{"compound": "NbTa₂Mo₃", "space_group": "Cmm2, no. 35", "method": "DFT-PBEsol", "volume [Å3/atom]": 16.4}
{"compound": "ScZrIn", "space_group": "P6₃/mmc, no. 194", "method": "DFT-r2SCAN", "volume [Å3/atom]": 22.5}
{"compound": "rock-salt ScSe", "space_group": "Fm-3m", "system": "-0.75% biaxial strain in the (110) plane", "method": "SevenNet-l3i5 (machine-learned potential)", "volume [Å3/atom]": 20.4, "experiment": "unstrained ScSe (Fm-3m): volume = 20.09 Å³/atom (diffraction)"}
{"compound": "HgSn₂ZnS₄", "space_group": "C2/m, no. 12", "method": "DFT-HSE06", "volume [Å3/atom]": 23.0}
{"compound": "Ta3VW2C3", "space_group": "P3m1", "method": "DFT-HSE06", "volume [Å3/atom]": 12.7}
{"compound": "SnSi₃", "space_group": "Cmcm, no. 63", "system": "(100) biaxial strain, ε = -2.25%", "method": "AM05", "volume [Å3/atom]": 22.6}
{"compound": "NaMgBO₃", "space_group": "P-1, no. 2", "method": "DFT-PBEsol", "volume [Å3/atom]": 10.6, "experiment": "NaMgBO3 (C2/c): volume = 10.02 Å³/atom (295 K, diffraction)"}
{"compound": "KRhTe₂", "space_group": "R-3m, no. 166", "method": "DFT-r2SCAN", "volume [Å3/atom]": 28.2}